Compound  Symmetry  System  experiment  Theory  Remark  Result
ordered SnS1.5Se0.5  Cm  neutral point defect V_{Se} (site 2 of 2), simulation box of 24 atoms  -  HSE06@PBE  -  calculated largest eigenvalue gap in the neighborhood of the Fermi level 1.207 eV; calculated HOMO-LUMO energy gap ΔE_HL 1.207 eV
rhombohedral diantimony triselenide  R-3m  2D sheet, 1L nanosheet  Sb2Se3 (Pnma): electron affinity 4.15 eV  LDA  -  EA 4.94 eV
TaPO  P2_1/c  (0 1 0) surface, film 11.4 angstroms in thickness  -  r²SCAN  -  vacuum work function 4.62 eV
ZrHfSeSO4  -  2D sheet  -  PBE  -  average distance from each atom to its closest neighbor 2.014 Å; thickness between the outermost atoms 5.699 Å; a-axis lattice constant 3.371 Å; b-axis lattice constant 4.093 Å; avg. NN distance (S) 1.756 Å; avg. NN distance (O) 2.014 Å
CsCNS  Pnma  (1 0 0) surface, film 7.9 angstroms in thickness  -  revTPSS  -  IP 5.49 eV
Al3YO6  R3  -  -  MACE-MPA-0+D3(BJ) (machine-learned potential)  -  average volume per atom 9.7 Å3/atom
YSc2AlN4  C2/m  (010) surface, 8.0 Å film  -  HSE06  -  EA 2.10 eV
Si3CGe2  P3m1  -  -  AM05  -  near-Fermi-level density of states (DOS, window half-width ≈ 0.4 eV) 0.136 states/eV per atom
D019 trititanium aluminide  -  (0001) surface, film 4.6 angstroms in thickness  -  LDA  doubtful: it includes the strain energy of another functional's geometry  γ_surf 2.12 J/m^2
NbTi2HfN4  C2/m  -  -  r²SCAN  -  near-Fermi-level density of states (DOS, window half-width ≈ 0.4 eV) 0.384 states/eV per atom
ordered W0.5Mo1.5N  Imm2  (1 0 0) surface, film 4.2 angstroms in thickness  -  PBEsol  -  vacuum work function 3.97 eV
CuPt-ordered InAs0.5Sb0.5  -  (11-20) surface, film 6.7 angstroms in thickness  -  PBE  -  γ_surf 0.43 J/m^2
Pb3S2Se  P-3m1  (11-20) surface, film 4.2 angstroms in thickness  -  PBEsol  -  EA 3.16 eV
Pt3Se5S  R3  2D sheet, 3 monolayers  -  PBE+D3(BJ)  -  average distance from each atom to its closest neighbor 2.474 Å; thickness between the outermost atoms 12.43 Å; average interlayer spacing 4.892 Å
Ta3TiC4  Pm-3m  W substituting for Ti, 25% W  -  PBE  doubtful  near-Fermi-level density of states (DOS, window half-width ≈ 0.4 eV) 0.340 states/eV per atom
Pd2As  P-62m  (10-10) surface, 5.8 Å film  -  PBEsol  -  vacuum work function 4.78 eV
perovskite magnesium metagermanate  Pnma  -  MgGeO3 (C2/c): volume 10.88 Å³/atom (293 K, diffraction)  rigid-ion Morse (force field)  -  average volume per atom 9.4 Å3/atom
W3Se4S2  -  2D sheet  -  PET-OMat-S (machine-learned potential)  doubtful: the cell and its end members may not have kept one structure  mixing enthalpy ΔH_mix with respect to WSe2 and WS2 in the same 2D structure -3.98 meV/atom
BiCu  P6_3/mmc  point defect Mg_{Bi}, 1 out of 16  -  PBEsol  -  substitution energy E_sub -0.34 eV
Ta6C5Si  -  (100)-oriented slab, ~10 Å slab cut parallel to the {110} planes of the cubic parent structure  -  r²SCAN  -  near-Fermi-level density of states (DOS, window half-width ≈ 0.2 eV) 0.332 states/eV per atom
GaIn2As2Sb  Imm2  (0 1 0) surface, film 19.6 angstroms in thickness  -  HSE03  -  calculated direct gap E_g,dir 0.664 eV
SiGe2N4  P21/m  (010) surface, 4.5 Å film  -  PBEsol  -  γ_surf 2.46 J/m^2
zinc germanium dinitride  R3m  (11-20) surface, film 8.1 angstroms in thickness  -  PBEsol  -  IP 5.56 eV
PdAg3  Pm-3m  -  -  EAM (force field)  -  bulk elastic modulus 112 GPa
ordered In0.6Al0.4As0.2Sb0.8  Cm  neutral point defect Sb_{In} (site 3 of 3), simulation box of 30 atoms  -  PBE  -  mean outward relaxation of the nearest neighbours around the defect 0.116 Å; largest host-atom relaxation distance 0.170 Å
MoSTe  P-3m1  2D sheet, 2 monolayers  -  HSE06@PBE  -  calculated direct gap E_g,dir 1.940 eV
ditantalum pentoxide  Pmmn  (0 1 0) surface, film 19.5 angstroms in thickness  bulk Ta2O5 (phase not stated): band gap 4.0 eV (approximate)  HSE06@PBE  -  calculated energy gap 2.79 eV
ordered In0.4Ga0.4Al0.2P  Cm  -  -  PBEsol  -  calculated largest eigenvalue gap in the neighborhood of the Fermi level 0.892 eV; calculated HOMO-LUMO energy gap ΔE_HL 0.892 eV
rock-salt AgCl  Fm-3m  (001) surface, 11.2 Å film  bulk AgCl (Fm-3m): smallest direct gap 5.15 eV (single crystal, direct transition at zone centre)  PBEsol  -  calculated direct gap E_g,dir 2.117 eV
TiMoSi4  P2/c  (001) surface, 11.8 Å film  -  r²SCAN  -  near-Fermi-level density of states (DOS, window half-width ≈ 0.2 eV) 0.429 states/eV per atom
ordered LuAl0.5Ga0.5O3  Cm  -  -  PBEsol  -  average distance d_avg from Ga to the 4 nearest atoms 1.944 Å; average distance d_avg from Lu to the 4 nearest atoms 2.160 Å
RuZr2C  P6_3/mmc  -  -  PBEsol  -  near-Fermi-level density of states (DOS, window half-width ≈ 0.4 eV) 0.615 states/eV per atom